Measurements on CrB4 (Immm) find a = 2.872, b = 4.748, c = 5.486 Å (293 K, diffraction, on the paper's own axes). With DFT (r2SCAN), we obtain for chromium tetraboride (space group Immm, No. 71) (axes a < b < c) (remark: the lattice has imaginary phonons at 295 K in one or more functionals) a unit cell dimension a of 2.849 Å, a b-axis length of 4.731 Å and a c-axis length of 5.460 Å.
With DFT (r2SCAN), we obtain for B1-phase AlN with Y occupying 16.7% of cation sites (stress-free, one quasi-random Al40Y8N48 cell) (remark: not checked against measurements) an a-axis length of 4.236 Å.
Calculations on anatase TiO2 with 1 Sn for Ti in 8 formula units ((001) film at -2% biaxial strain, space group P-42m, the ideal anatase cell's axes a ≤ b) with DFT (PBEsol) (remark: not checked against measurements) yield a unit-cell dimension a of 3.711 Å, a cell length b of 3.711 Å, a c-axis length of 10.056 Å and a V/Z of 34.63 Å3.
Calculations on wurtzite Al0.75Sc0.25N with Zr on 6.25% of the cation sites and compensating vacancies on 2.08% of the cation sites ((0001) film at -1% biaxial strain, one quasi-random Al32Sc12Zr3N48 cell) with DFT (PBEsol) (remark: not checked against measurements) yield an a-axis length of 3.251 Å and a unit-cell parameter c of 4.971 Å.
With DFT (LDA), we obtain for Zr-doped zinc-blende GaN (12.5% of cation sites) with 4.17% compensating cation vacancies (stress-free, one quasi-random Ga40Zr6N48 cell) (remark: not checked against measurements) an a-axis length of 4.501 Å.
Calculations on wurtzite AlN with Ga on 16.7% of the cation sites and Y on 16.7% of the cation sites (stress-free, one quasi-random Al32Ga8Y8N48 cell) with r2SCAN+rVV10 (remark: not checked against measurements) yield an a-axis length of 3.235 Å and a unit-cell parameter c of 5.113 Å.
With r2SCAN+rVV10, we obtain for vacancy-compensated Ca-doped Pca2₁ Hf₀.₅Zr₀.₅O₂, Ca on 3.12% of cation sites and vacancies on 1.56% of O sites (stress-free, one quasi-random Zr16Hf15CaO63 cell) (remark: not checked against measurements) an a-axis length of 5.253 Å, a b-axis length of 5.045 Å and a unit-cell parameter c of 5.084 Å.
With DFT (PBEsol), we obtain for (Al, Cl) co-doped rutile TiO₂ with 1 Al replacing Ti and 1 Cl replacing O in 8 formula units (lowest arrangement found, stress-free, space group Cm, the ideal rutile cell's axes a ≤ b) (remark: not checked against measurements) a unit-cell dimension a of 4.679 Å, a cell length b of 4.679 Å, a c-axis length of 2.958 Å, a V/Z of 32.30 Å3 and a max. cell-angle deviation from 90° of 4.0 deg.